Simulation summary

Measurements on unstrained TiO2 (anatase, I41/amd) find a = 3.776, c = 9.486 Å and a density of 3.84 g/cm³ (specific gravity).
Task: estimate the PBEsol result for anatase TiO2 [I41/amd] (-1.2% uniaxial strain along [001]).
Answer: a 3.786 angstrom, c 9.438 angstrom, volumetric mass density 3.921 g/cm3, avg. NN distance rNN 1.932 angstrom, d_min(O–first shell) 1.932 angstrom and longest center-to-vertex distance in the O coordination polyhedron 1.974 angstrom

Q: What does GLLB-SC give for TiGe2O6 [No. 5] (remark: doubtful)?
A: The mh* (harmonic average over directions) is 4.287 m_e.

Experiment gives Nb2CSn (P63/mmc) a = 3.241, c = 13.802 Å and a density of 8.4 g/cm³ (theoretical density from lattice parameters).
Task: estimate the r2SCAN result for Nb2CSn MAX phase [P63/mmc].
Answer: a 3.266 angstrom, c 13.78 angstrom, volumetric mass density 8.259 g/cm3 and avg. NN distance rNN 2.396 angstrom

Task: estimate the EAM (force field) result for ZrTa [No. 164] (remark: doubtful: it relaxed to a cell whose proportions differ from the given one's by over 8%).
Answer: lowest optical-branch frequency at the BZ center (negative for an imaginary mode) 46.05 cm^-1

Task: estimate the Tersoff (force field) result for SiGe [Imm2] (+1% biaxial strain in the (010) plane).
Answer: energy relative to the unstrained structure 2.490 meV atom⁻¹ and average in-plane stress (σxx + σyy)/2 (tensile > 0) 1.845 GPa

Task: estimate the SCAN result for ScGe2SbTe5 [No. 156].
Answer: computed min. direct gap 0.373 eV

Q: What does PBE give for HfWCN [No. 160] (at p = 5 GPa)?
A: The mean atomic volume is 11.0 Å3/atom.

Task: estimate the SevenNet-0 (machine-learned potential) result for FeMnB2 [No. 38].
Answer: lowest optical-branch frequency at the BZ center (negative for an imaginary mode) 204.8 cm^-1

Task: estimate the PBE+D3(BJ) result for HfTi2S5Se [No. 156] (remark: doubtful).
Answer: near-Fermi-level density of states (DOS, window half-width ≈ 0.2 eV) 0.120 states/eV per atom

Task: estimate the LDA result for CoPt3Ni4Si8 [Pm].
Answer: near-Fermi-level density of states (DOS, window half-width ≈ 0.4 eV) 0.277 states/eV per atom

Task: estimate the PBE result for PdAg4Cd2In [No. 166] (at p = 3 GPa).
Answer: (V − V0)/V0 -3.283 %

Task: estimate the PBE result for InPb2BiO6 [No. 225] (remark: without LO-TO splitting).
Answer: ω_max(Γ) 687 cm^-1

Q: What does LAK give for BaSrNbZrO6 [No. 47] (remark: doubtful: it includes the strain energy of another functional's geometry)?
A: The E_f is -3.32 eV/atom.

Q: What does GFN1-xTB (tight binding) give for ZrTi6N7 [C2/m] (+1.5% biaxial strain in the (001) plane)?
A: The energy relative to the unstrained structure is 6.034 meV atom⁻¹ and the average in-plane stress (σxx + σyy)/2 (tensile > 0) is 5.774 GPa.

Q: What does optB86b-vdW give for Cd2AsCl [No. 156] (+2% equibiaxial strain in (0001))?
A: The mean atomic volume is 29.9 Å3/atom.

Q: What does SevenNet-0 (machine-learned potential) give for ordered ZnGa1.5Al0.5O4 [No. 166]?
A: The lowest optical-branch frequency at the BZ center (negative for an imaginary mode) is 115.8 cm^-1.